Calculated properties

HSE06+D3 gives tetragonal BaZrSb2 (I-42d) (remark: without spin-orbit coupling) a computed VBM–CBM gap of 0.07 eV.
RPBE predicts that a trigonal Ir3Pd13Sb16(10-10) slab (P-3m1) (remark: on the second side of (10−10), next to Ir) has a final-state energy E_FS for CH4 dissociation (adjacent fragments, RPBE) of 1.21 eV.
r2SCAN gives orthorhombic Sc2HfO5 (Cmcm) a calculated density of 5.40 g/cm^3, a signed distance to the hull of all other phases (positive above) of 15 meV/atom and a cohesive energy of 7.40 eV atom⁻¹.
r2SCAN predicts that orthorhombic MgRh2IrGaGe (Pnma) has a bulk modulus B_0 of 184 GPa.
r2SCAN predicts that the (0001) surface of Sc3Ni13B2 (P6/mmm) (remark: on the ScNi2 side of (0001), next to Ni and Sc) has a r²SCAN co-adsorption energy of adjacent NH3 fragments of -1.87 eV.
When Na2TeO4 (Pbcn) is measured, the volume is 13.22 Å³/atom (diffraction). r2SCAN predicts that Na2TeO4 (Pbcn) has an average volume per atom of 13.0 Å³/atom.
r2SCAN gives Ag2Hg2SiS5 (C2) a formation energy of -0.36 eV atom⁻¹.
r2SCAN predicts that CsZr9Se12 (P-62m) has a bulk modulus B_0 of 39 GPa.
r2SCAN predicts that tetragonal ZnZr8N4 (I4/m) has a formation energy of -1.25 eV atom⁻¹.
HSE06 gives CdBe2S3 (Cmc21) a magnetic moment per atom of 0.00 μB/atom.
r2SCAN predicts that an orthorhombic CaTa2O6(201) slab has an ionisation energy of 6.26 eV.
r2SCAN predicts that orthorhombic ScAl4P5 (Cmc21) has an average volume per atom of 21.5 Å³/atom.
When WGe2 (I4/mmm) is measured, the density is 12.1 g/cm³ (MoSi2 type, X-ray density, Ge-rich limit of homogeneity range, X-ray powder diffraction). r2SCAN gives WGe2 (I4/mmm) a calculated density of 12.10 g/cm^3, a signed distance to the hull of all other phases (positive above) of 129 meV/atom, a cohesive energy of 5.11 eV atom⁻¹ and a density of states at the Fermi level of 0.20 per eV per atom.
HSE06, with the vacuum from r2SCAN+rVV10 gives a cubic Tl2TeCl6(111) slab (Fm-3m) a HSE06 ionization potential of 6.90 eV and an EA (HSE06, most stable surface) of 3.80 eV.
r2SCAN predicts that CsKAl6O4N4 (C222) has a computed VBM–CBM gap of 4.27 eV.
r2SCAN gives rhombohedral VCo3Si4 (R3) a bulk modulus B_0 of 196 GPa.
HSE06 predicts that Sr3AgAsO6 (R-3c) has a computed lowest direct bandgap of 3.85 eV, a calculated density of 5.88 g/cm^3 and a signed distance to the hull of all other phases (positive above) of 82 meV/atom.
r2SCAN predicts that monoclinic Ta3W12MoN24 (Cm) has a calculated density of 11.94 g/cm^3, a signed distance to the hull of all other phases (positive above) of -24 meV/atom, a cohesive energy of 6.73 eV atom⁻¹ and a density of states at the Fermi level of 0.13 per eV per atom.
r2SCAN predicts that γ-InSe (R3m) has a magnetic moment per atom of 0.00 μB/atom.
Experimentally, NiCr2O4 (phase not stated) has a formation enthalpy of -1392 kJ/mol (298 K). r2SCAN+U gives rhombohedral NiCr2O4 (R-3m) a formation energy of -2.03 eV atom⁻¹.
r2SCAN predicts that tetragonal CdZnGe2P4 (I-4) has a calculated density of 4.38 g/cm^3, a signed distance to the hull of all other phases (positive above) of 12 meV/atom and a cohesive energy of 3.20 eV atom⁻¹.
r2SCAN+rVV10 gives monoclinic ScZr2Ir3SnTe2 (Cm) a magnetic moment per atom of 0.00 μB/atom.
Experiment gives HfTiO4 (orthorhombic, Pbcn) an optical gap of 3.42 eV (film, annealed, indirect allowed transition, XPS Hf:Ti 0.38:0.62, optical absorption). HSE06 predicts that monoclinic HfTiO4 (C2/m) has a computed VBM–CBM gap of 4.20 eV.
r2SCAN+U gives rhombohedral Ni13OsO14 (R-3) a calculated density of 7.51 g/cm^3 and a signed distance to the hull of all other phases (positive above) of 146 meV/atom.
HSE06 gives Cd2SnSe4 (I-4) a computed lowest direct bandgap of 1.66 eV.
r2SCAN predicts that Li2Cu2Al (R-3m) has a formation energy of -0.14 eV atom⁻¹.
r2SCAN predicts that monoclinic HfGe3O8 (P2/c) has a shallow-donor binding energy in the hydrogenic effective-mass approximation of 28.1 meV, a donor Bohr radius of 15.8 Å and a static dielectric constant for point-charge screening of 16.0.
r2SCAN+U predicts that triclinic GdTi(BO3)2 (P-1) has a shear modulus of elasticity of 51 GPa and a Young's modulus E of 138 GPa.
r2SCAN gives rhombohedral RhCu7Al6 (R-3m) a shear modulus of elasticity of 51 GPa and a Young's modulus E of 138 GPa.
r2SCAN gives orthorhombic AlB4 (Pnma) an area-averaged γ of the equilibrium crystal shape (ECS) of 1.15 J/m^2, a particle flatness (Wulff model) of 1.19, an elongation of the Wulff shape of 1.19, a sphericity of the Wulff shape of 0.94 and a formation energy of a 5 nm nanoparticle of 0.179 eV atom⁻¹.
r2SCAN predicts that trigonal BiGeTaO6 (P312) has a r2SCAN high-frequency relative permittivity of 5.09.
r2SCAN predicts that a neutral missing Mn atom in trigonal MnNi2Al3 (P-3m1) (Mn-rich conditions) has an E_f of 0.22 eV.